Computed values

Crystal & Space group & Case & Functional & Result & measured \\
\hline
In₃GaSe₃S & P3m1, no. 156 & - & PBE+D3(BJ) & lattice constant a 3.915 Å; lattice constant c 16.52 Å & - \\
3R-ZnIn₂S₄ & - & neutral vacancy on the S sublattice (next to 3 In and 1 Zn), periodic cell with 28 atoms & mBJ & computed widest gap near the Fermi level 1.206 eV; computed gap between filled and empty levels 1.206 eV & undoped ZnIn2S4 (R3m): band gap 2.86 eV (single crystal, optical absorption at room temperature) \\
Ga₂NAs & - & (112̄0)-oriented film, about 7 Å thick, orientation given in the ordered crystal's axes, with phosphorus in place of the outermost arsenic & r²SCAN+rVV10 & computed smallest direct gap 0.860 eV & - \\
WS₂ & P6₃/mmc, no. 194 & nanosheet, 1L nanosheet & r²SCAN+rVV10 & electron affinity 3.84 eV & WS2 (R3m): electron affinity 3.62 eV (film, 1 layer, inverse photoemission with UPS) \\
D024 HfPt₃ & - & Y atom occupying a Hf lattice site (site 1 of 2), 1 out of 8 & r²SCAN & lattice constant a 5.683 Å; lattice constant c 9.276 Å; mean distance from the doped site to its 12 nearest neighbours 2.872 Å; change in volume per atom 0.787 % & - \\
(010)-oriented B27 TiSi surface & - & slab thickness = 7.2 Å & PBEsol & surface energy 2.19 J/m² & - \\
Ga₂Al₂N₃As & P3m1, no. 156 & Hg atom occupying an Al lattice site (next to 4 N), 1 out of 8 & SevenNet-l3i5 (machine-learned potential) & substitution energy 4.54 eV & - \\
(110)-oriented Cs₂SiF₆ surface & Fm3̄m, no. 225 & slab thickness = 9.4 Å & MS2 & ionization potential 8.05 eV & - \\